Calculated properties

DFT-LDA predicts that W2SeS2Te [Cm] (+0.5% uniaxial strain along [001]) has a calculated minimum direct band gap of 0.666 eV. MVS predicts that Ba2MgCdZn2Se6 [C2/m] (-1.6% biaxial strain in the (010) plane) has a calculated minimum direct band gap of 2.706 eV. HSEsol gives Sr2GeO4 [I4/mmm] (+0.5% biaxial strain in the (001) plane) a calculated minimum direct band gap of 4.816 eV. HSE gives Cs2RbTlF4 [P2/m] a calculated minimum direct band gap of 5.597 eV. DSH predicts that CaBeAsH [P3m1] (on the lattice of SrBeAsH) has a calculated minimum direct band gap of 3.268 eV. M08-HX gives rock-salt YN [Fm-3m] a calculated minimum direct band gap of 3.932 eV. In the lab, it shows a smallest direct gap of 1.45 eV (powder, optical absorption edge). HSE gives SrMg2Ti2O7 [Imm2] a calculated minimum direct band gap of 4.705 eV. HSE gives In2O3 [Pbcn] (-3% biaxial strain in the (010) plane) a calculated minimum direct band gap of 2.665 eV, an elastic strain energy of 22.63 meV atom⁻¹ and a mean in-plane stress σ∥ (positive = tensile) of -10.22 GPa. In the lab, unstrained In2O3 (Ia-3) shows an optical gap of 3.7 eV.